DFT results

SnNb2S6, 2D sheet | PBE (remark: doubtful) | density of states N(E) averaged over approximately E_F ± 0.2 eV: 0.231 states/eV per atom
CdS [P63mc], in the CdSe lattice | Stillinger-Weber (force field) | B_0: 45 GPa; vs experimental value: unstrained CdS (hexagonal, P63mc): bulk modulus 59 GPa (polycrystal, 293 K)
Ti3VO6 [R3], +2.25% [11-20] uniaxial strain | PBEsol | mean atomic volume: 10.1 Å^3/atom
Ba2HgTeO6 [Fm-3m] | PBEsol | calculated density: 7.665 g cm⁻³ | mean distance to the closest neighbouring atom: 2.188 Å | a-axis lattice constant: 8.460 Å | Hg-site bond length averaged over the 6 nearest neighbours: 2.288 Å
Sc8InGaAl2N12 [P-1], (001) in-plane biaxial strain of -1.5% | PBE | min. optical phonon freq. at Γ (imag. as negative): 126.4 cm^-1
dhcp Pd | PBEsol | mean atomic volume: 14.6 Å^3/atom; vs experimental value: Pd (Fm-3m): volume 14.71 Å³/atom (diffraction)
Al2Ge4O11 [P-1] | r2SCAN+D3(BJ) | formation energy from the elements: -2.24 eV atom⁻¹
Li2O [Fm-3m], (110) in-plane biaxial strain of +1.2% | PET-MAD-S 1.6 (machine-learned potential) (remark: without LO-TO splitting) | highest-frequency Γ mode without LO–TO splitting: 560 cm^-1; vs experimental value: unstrained Li2O (antifluorite, Fm-3m): highest zone-centre phonon 520 cm⁻¹ (powder, Raman spectroscopy)
PtCoCu2 [R3m] | LAK | density of states N(E) averaged over approximately E_F ± 0.2 eV: 0.511 states/eV per atom | Fermi-surface average of v_F: 5.475 10⁵ m/s | spin polarization ratio near the Fermi energy: -42.55 % | highest spin magnetic moment among all atomic sites: 2.117 Bohr magnetons
GeBiSbS4 [I-4m2] | PBE | min. optical phonon freq. at Γ (imag. as negative): -189.2 cm^-1
SnGeBi4S8 [C2/m] | LDA (remark: doubtful: the gap is so narrow that the bands may be inverted) | electron effective mass m*: 0.16 mₑ
ZnCuSn2O6 [Cm] | PBE | formation energy from the elements: -1.29 eV atom⁻¹
Sn3CGe2 [Cm] | PET-MAD-S 1.6 (machine-learned potential) | modulus of rigidity (Hill average): 32.78 GPa | polycrystalline Young's modulus (Hill): 84.13 GPa | ν (Hill average): 0.283 | Vickers hardness (empirical model): 4.949 GPa | polycrystalline longitudinal elastic wave velocity v_l: 4.280 km s⁻¹ | shear sound speed (polycrystalline): 2.353 km s⁻¹
SnSSe [P3m1], (0001) in-plane biaxial strain of -1.6% | SevenNet-0+D3(BJ) (machine-learned potential) | mean atomic volume: 23.3 Å^3/atom
InSc5N6 [Cm], in the InGa5N6 lattice | r2SCAN | mean distance to the closest neighbouring atom: 2.098 Å | Sc-site bond length averaged over the 4 nearest neighbours: 2.131 Å
TiTa [Cmmm] | PET-MAD-S 1.6 (machine-learned potential) (remark: doubtful: it relaxed to a cell whose proportions differ from the given one's by over 8%) | mean atomic volume: 17.6 Å^3/atom
HfSnSSe3 [P3m1], (0001) in-plane biaxial strain of +1% | TPSS | electron effective mass m*: 0.40 mₑ
WSnMo2S8 [P-6m2] | LDA | density of states N(E) averaged over approximately E_F ± 0.4 eV: 0.100 states/eV per atom
W2Mo2S7Se [Pm] | rev-vdW-DF2 (remark: doubtful: it includes the strain energy of another functional's geometry) | formation energy from the elements: -0.95 eV atom⁻¹
Ge3Si3N8 [Pm], -2.25% uniaxial strain along [010] | LDA (remark: doubtful) | electron effective mass m*: 0.61 mₑ
vacancy-ordered double perovskite Rb2SnCl6, +1.5% [110] uniaxial strain | AM05 | mean atomic volume: 30.7 Å^3/atom; vs experimental value: unstrained Rb2SnCl6 (Fm-3m): volume 28.94 Å³/atom (diffraction)
Ba3SrO4 [Pm-3m], +3% uniaxial strain along [001] | PBE | calculated density: 5.590 g cm⁻³ | mean distance to the closest neighbouring atom: 2.722 Å | shortest center-to-vertex distance in the O coordination polyhedron: 2.722 Å | longest O–X distance (X = first-shell neighbor): 2.825 Å | average strain perpendicular to the loading direction: -0.752 %
Pb2ZnO3 [C2/m], in the Sn2ZnO3 lattice | LAK (remark: doubtful) | directional harmonic mean hole mass ⟨1/m_h*⟩⁻¹: 1.353 mₑ
HfVCSi [R3m] | PBEsol | formation energy from the elements: -0.55 eV atom⁻¹
MoAlGe [P3212], ε_biax = +2.4% in the (0001) plane, all other strains zero | LDA | density of states N(E) averaged over approximately E_F ± 0.2 eV: 0.596 states/eV per atom
cubic perovskite LaScO3 [Pm-3m] | WC (remark: doubtful: it includes the strain energy of another functional's geometry) | relative energy E_rel (reference: I4/mcm structure): 130.8 meV per atom
Ru2AlO4 [Fd-3m] | AM05 | theoretical energy gap: 0.00 eV
LaScAl2O6 [P4/mmm], in the LaYAl2O6 lattice | r2SCAN+D3(BJ)-ATM | electron effective mass m*: 0.86 mₑ
InAuSb2 [R3m] | PBE (remark: without LO-TO splitting) | highest-frequency Γ mode without LO–TO splitting: 154 cm^-1
L12 Ni3Ge [Pm-3m] | revTPSS | Fermi-surface average of v_F: 1.616 10⁵ m/s
KInBr2 [P-3m1] | r2SCAN | electron effective mass m*: 0.41 mₑ
ZrPdSi2 [Pmn21] | PBEsol | calculated density: 6.842 g cm⁻³ | mean distance to the closest neighbouring atom: 2.561 Å | a-axis lattice constant: 4.000 Å | b-axis lattice constant: 5.842 Å | lattice constant c: 5.272 Å | Pd-site bond length averaged over the 7 nearest neighbours: 2.563 Å